Computed values

## LiSnP in R-3m, in the LiSnAs lattice
r2SCAN meta-GGA results
remark: doubtful: the gap is so narrow that the bands may be crossed or inverted
theoretical energy band gap: 0.12 eV

## GaSe in C2/m
r2SCAN+rVV10 results
theoretical energy band gap: 1.25 eV
lab value: GaSe (phase not stated): band gap 2.13 eV (0 K)

## ZrCoCuZn in F-43m
r2SCAN meta-GGA results
theoretical energy band gap: 0.00 eV

## MgC2 in P42/mnm
evGW@r2SCAN results
theoretical energy band gap: 5.19 eV

## Sc2TiRh3 in Cmmm
HSE03 results
theoretical energy band gap: 0.00 eV

## V3C2N in Immm, +1.5% biaxial strain in the (001) plane
HISS results
theoretical energy band gap: 0.00 eV

## AlSiS in R-3m
HSE06+D3(BJ) results
theoretical energy band gap: 1.54 eV

## Sc3Zr2TiCo6 in Cmmm, ε_biax = +1.2% in the (001) plane
DFT (PBEsol) results
theoretical energy band gap: 0.00 eV

## Ca2AgAlTe4 in I-42m
HSE06 hybrid DFT results
theoretical energy band gap: 2.44 eV

## CGe6Si in P3m1
HISS results
theoretical energy band gap: 0.00 eV

## SrZn2Bi2 in P-3m1
HSE06 hybrid DFT results
theoretical energy band gap: 0.00 eV

## KS in P63/mmc
DFT (PBEsol) results
theoretical energy band gap: 1.52 eV

## LiTcCl6 in C2/m
HSE06 hybrid DFT results
remark: doubtful
theoretical energy band gap: 0.68 eV

## SnSi3 in P-3m1
M11 results
remark: doubtful
theoretical energy band gap: 4.13 eV

## BaHfIrAl in F-43m
r2SCAN meta-GGA results
remark: doubtful
theoretical energy band gap: 0.24 eV

## MnFeSe2 in P-4m2
DFT-LDA results
theoretical energy band gap: 0.00 eV

## ZrTi2CuO in I4/mcm, in the ZrTi2PdO lattice
HSE06 hybrid DFT results
theoretical energy band gap: 0.00 eV

## L12 Ni3Fe in Pm-3m
LAK results
theoretical energy band gap: 0.00 eV

## MgYPdCu in F-43m
M06-SX results
theoretical energy band gap: 0.00 eV

## Li2GeO3 in P212121
DSH results
theoretical energy band gap: 7.62 eV
lab value: Li2GeO3 (Cmc21): optical gap 6.0 eV

## Cu3InAl2 in P4/mmm
HSE12s results
theoretical energy band gap: 0.00 eV

## YBO2S in Cmc21
GW (G0W0@r2SCAN) results
theoretical energy band gap: 5.12 eV

## BeZn4SeTe4 in Imm2, ε_biax = +0.5% in the (100) plane
HSEsol results
theoretical energy band gap: 2.23 eV

## Hg4ZnSe5 in R3m
r2SCAN meta-GGA results
theoretical energy band gap: 0.00 eV